Computed values

an optimally tuned hybrid (PBE-based) predicts that Y2Be2GeO7 (space group P-421m) has a tuned percentage of short-range HF exchange of 29.6 % and a mean-square spread of the Wannier orbital chosen for optimal tuning of 1.17 Å². r2SCAN gives TiNb5C5 (space group C2/m, monoclinic) an elongation of the Wulff shape of 1.02, a Wulff shape flatness of 1.06, a relative area of the most exposed facet family in the Wulff construction of 34.8 %, an average surface energy γ_avg of the Wulff particle of 1.88 J m-2, a nanoparticle formation energy (size 5 nm) of -0.510 eV atom⁻¹ and a sphericity of the Wulff shape of 0.81. r2SCAN predicts that Ta4BeB3 (space group Amm2, orthorhombic) has a shear modulus μ of 216 GPa and a Young's modulus of 514 GPa. r2SCAN gives the (11-21) HP-LaPdSn surface a specific surface energy of 1.0 J m-2. r2SCAN predicts that the (131) Ti2Co7 surface (space group Fmmm, orthorhombic) has a work function of 4.3 eV. HSEsol predicts that Cu4Hg8Ga3RhS16 (space group C2, monoclinic) has a crystallographic density Dx of 6.54 g/cm³ and a decomposition energy ΔEd (compound minus competing phases) of 67 meV atom⁻¹. r²SCAN0 predicts that Hf7Sn8NbF48 (space group I4/mmm, tetragonal) has a crystallographic density Dx of 3.97 g/cm³ and a decomposition energy ΔEd (compound minus competing phases) of 79 meV atom⁻¹. RPBE predicts that the (102) stannite Cu2CdSnSe4 surface (space group I-42m, tetragonal) (slab: large) (remark: relaxed again to a volume 9% larger than its try's) has a *OH adsorption energy ΔE from RPBE of -0.16 eV, a *OOH adsorption energy ΔE from RPBE of 3.29 eV and an E_ads(OH) − E_ads(OOH) (RPBE) of -3.451 eV. r²SCAN+rVV10 predicts that Ti3N2 (space group Immm, orthorhombic) has a formation energy from the elements of -1.7 eV atom⁻¹. As measured, BiGaTeO6 (P312) has a band gap of 3.49 eV (298 K, UV-vis diffuse reflectance). r2SCAN gives BiGaTeO6 (space group P312, trigonal) a theoretical VBM–CBM gap of 2.9 eV. r2SCAN predicts that the (100) Ba16YAg8Sc7O32 surface (space group I4/mmm, tetragonal) has a specific surface energy of 1.0 J m-2. r2SCAN predicts that the (010) YPdAu surface (space group Cmcm, orthorhombic) has a specific surface energy of 1.2 J m-2. r²SCAN+U+rVV10 gives ZrMoO4 (space group P2/c, monoclinic) (remark: the magnetic order is undecided) a maximum on-site magnetic moment of 1.11 μ_B, a Js of 0.32 T and an energy gain of the FM state over the most stable alternative spin configuration of 0.0 meV per magnetic atom. r2SCAN gives the (11-1) Bi15InO24 surface (space group P1, triclinic) (remark: perhaps lowered by a distortion) a specific surface energy of 0.2 J m-2. derived from HSE06, and from the study of self-trapping (r²SCAN, with the carrier's self-interaction removed) predicts that Ba4ZrO6 (space group R-3c, rhombohedral) has a theoretical band-gap energy reduced by the depth of the small hole polaron level of 3.21 eV. band alignment in G0W0 (on r²SCAN's bands) predicts that the (11-20) surface of SrZrO3 (space group R3m) (remark: the crystal distorts in a learned potential) has a G₀W₀ ionisation potential (IP) of 7.35 eV and a G0W0 electron affinity of the most stable surface of 1.74 eV. r2SCAN gives Ni47Ge16P (space group I4/mmm, tetragonal) a magnetic moment of 0.0 μB/atom. r²SCAN+rVV10 predicts that MnGe2Se4 (space group P-1, triclinic) has a mean atomic volume of 25 Å³/atom. r2SCAN predicts that Sc2SeS2 (space group Fddd, orthorhombic) has a formation energy from the elements of -2.1 eV atom⁻¹. r2SCAN gives the (20-1) PbCu2HgSeS3 surface (space group Cm, monoclinic) a specific surface energy of 0.3 J m-2. HSE06 gives triclinic Mg2B2O5 a theoretical minimum direct energy gap of 7.30 eV. HSE06 gives TiSn3O8 (space group Immm, orthorhombic) a magnetic moment of 0.0 μB/atom. r²SCAN+rVV10 predicts that BiGaTe2 (space group R-3m, rhombohedral) has a magnetic moment of 0.0 μB/atom. r2SCAN gives the (301) Sr3GeO5 surface (space group I4cm, tetragonal) (remark: may be polar) a specific surface energy of 1.1 J m-2. r2SCAN predicts that the (301) surface of Sc12Co6In (space group Im-3) has a work function of 3.2 eV. r²SCANh predicts that luzonite-type In3GaAs4 (space group P-43m) has a formation energy from the elements of -0.4 eV atom⁻¹. r2SCAN gives NaGdCoWO6 (space group P21) a magnetic moment of 0.0 μB/atom. r2SCAN predicts that Ti10VBi5 (space group I422, tetragonal) has a magnetic moment of 0.0 μB/atom. r²SCAN+rVV10 predicts that Ti2ON2 (space group Cmc2_1, orthorhombic) has a mean atomic volume of 16 Å³/atom. r2SCAN predicts that the (10-11) Mn2Ru3Al4 surface (space group P-3m1, trigonal) has a specific surface energy of 1.9 J m-2. r²SCAN+D4 predicts that BiScTe3 (space group R3m, rhombohedral) has a crystallographic density Dx of 6.50 g/cm³ and a decomposition energy ΔEd (compound minus competing phases) of 24 meV atom⁻¹. r2SCAN gives the (100) Ca5Au4 surface (space group P2_1/c, monoclinic) a work function of 3.2 eV.